DFT results

Crystal  Symmetry  System  Theory  Result  observed
orthorhombic ZnNiRhCa₂  Imm2, #44  under 9 GPa pressure  r2SCAN  density of electronic states g(E) within roughly 0.2 eV on either side of the Fermi level 0.381 states/eV per atom  -
monoclinic Al₂In₂PAs₃  Cm, #8  -  Hartree-Fock  volume per atom 26 Å3/atom  -
hexagonal PbGaTi₄  P6̄m2, #187  -  HSE06  elastic stiffness constant C44 63.81 GPa; Hill-averaged Poisson ratio 0.282; polycrystalline longitudinal sound velocity 5.333 km s⁻¹; polycrystalline shear wave velocity 2.937 km s⁻¹; θ_D from the mean sound velocity 376.1 K  -
Cs2Cd2SPo2  C2/m  +3% uniaxial strain along [001]  PBEsol  ΔE vs. the undeformed cell 1.515 meV per atom; longitudinal stress in uniaxial tension (+) or compression (−) 0.441 GPa  -
trigonal BiSb₃Te₄I₄  P3m1, #156  -  LDA  heat of formation -0.4 eV atom⁻¹  -
orthorhombic SnCs₂Sb₂  Ibam, #72  -  mBEEF  volume per atom 49 Å3/atom  -
hexagonal TaC  P6̄2m, #189  -  HSE06  volume per atom 12 Å3/atom  TaC (Fm-3m): volume = 11.04 Å³/atom (diffraction)
B4PAs2Sb  R3m  -  MS0  volume per atom 14 Å3/atom  -